DFT results

compound & space group & case & functional & remark & result & measured \\
\hline
TaNbO4 (tantalum niobium oxide) & P2_1/c & - & r2SCAN & - & shortest distance from O to its first shell of neighbours 2.000 Å; longest distance from O to its first shell of neighbours 2.100 Å & - \\
NiAuCuAl intermetallic & F-43m & - & WC & doubtful: it includes the strain energy of another functional's geometry & formation energy -0.2 eV/atom & - \\
SnSi11 (tin silicide) & Cm & - & r2SCAN & - & calculated band gap 0.5 eV & - \\
BiAsSeTe2 & - & atomically thin sheet, on the lattice of BiInSeTe2 & revPBE & - & calculated smallest direct gap 0.830 eV & - \\
V9W4As (vanadium tungsten arsenide) & P6_3/mmc & - & PBE & - & magnetic moment 0.0 μB/atom & - \\
InGaSe2 (indium gallium selenide) & P3m1 & -0.75% biaxial strain in the (0001) plane & optB88-vdW & - & hole mass (harmonic mean over directions) 0.239 m_e & - \\
Li2ZrMoO4 & P-6m2 & +3% biaxial strain in the (0001) plane & rVV10 & - & density of states within about 0.2 eV of the Fermi level 0.630 states/eV per atom & - \\
cubic BAs & F-43m & - & PBE & without LO-TO splitting & highest zone-center phonon 680 cm-1 & highest zone-centre phonon 697.7 cm⁻¹ (zinc blende, single crystal, Raman spectroscopy) \\